Calculated properties

| formula | space group | case | theory | remark | result | experiment |
|---|---|---|---|---|---|---|
| TaMo3 | No. 65 | - | DFT (PBEsol) | - | polycrystalline transverse sound velocity 3.054 km/s; Debye characteristic temperature from elastic data 404.9 K | - |
| Ta | No. 229 | - | PET-OMAD-S (machine-learned potential) | - | V/N 17.7 Å3/atom | volume = 18.06 Å³/atom (diffraction) |
| B1 CaSe | - | - | r2SCAN meta-GGA | - | calculated minimum vertical band gap 3.481 eV | smallest direct gap = 4.9 eV (NaCl type, single crystal, 2 K, direct gap at X point) |
| CdZnSeTe | R3m | - | DFT (PBEsol) | - | polycrystalline shear modulus in the Voigt-Reuss-Hill approximation 17.78 GPa; Young's modulus (Voigt–Reuss–Hill average) 47.50 GPa; elastic constant C11 71.92 GPa; elastic constant C12 33.92 GPa; elastic constant C13 33.69 GPa; elastic constant C33 90.63 GPa | - |
| TiRu3Ta2 | No. 164 | - | DFT (PBEsol) | - | density of states N(E) averaged over approximately EF ± 0.2 eV 1.118 states/eV per atom; elastic constant C11 343.9 GPa; elastic constant C12 235.4 GPa; elastic constant C13 198.7 GPa; elastic constant C33 385.2 GPa; elastic constant C44 25.68 GPa | - |
| Ti2Mg | No. 194 | - | PET-OMat-S (machine-learned potential) | - | V/N 18.5 Å3/atom | - |
| rock-salt YSe | Fm-3m | - | r2SCAN meta-GGA | - | V/N 23.9 Å3/atom | volume = 23.19 Å³/atom (diffraction) |
| LiMgAgSn | F-43m | - | r2SCAN meta-GGA | doubtful: it includes the strain energy of another functional's geometry | formation enthalpy -0.25 eV atom⁻¹ | - |
| CaAl2Si2-type BaMg2As2 | - | - | DFT (PBEsol) | - | lowest q = 0 optical phonon frequency ν_opt (minus sign if imaginary) 91.49 cm-1; lattice thermal conductivity at room temperature, averaged over x, y and z 5.694 W m-1 K-1; lattice thermal conductivity perpendicular to the c axis at room temperature 6.061 W m-1 K-1; lattice contribution to the c-axis thermal conductivity at room temperature 4.961 W m-1 K-1; orientation-averaged phonon thermal conductivity at room temperature for isotopically pure material 5.764 W m-1 K-1 | - |
| RhAl3 | No. 221 | - | DFT (PBEsol) | - | ν_VRH 0.341; longitudinal sound speed in the polycrystalline material 6.353 km/s; polycrystalline transverse sound velocity 3.119 km/s; Debye characteristic temperature from elastic data 430.8 K | - |
| alpha-quartz SiO2 | - | +2.4% axial strain in the [0001] direction | DFT (PBEsol) | - | V/N 13.2 Å3/atom | unstrained SiO2 (P3221): volume = 12.58 Å³/atom (298 K, diffraction) |
| RuO2 | P42/mnm | -0.5% uniaxial strain along [001] | WC | - | density of states N(E) averaged over approximately EF ± 0.2 eV 0.572 states/eV per atom; total energy per atom referenced to zero strain 0.369 meV atom⁻¹; tension-positive uniaxial stress -2.114 GPa | - |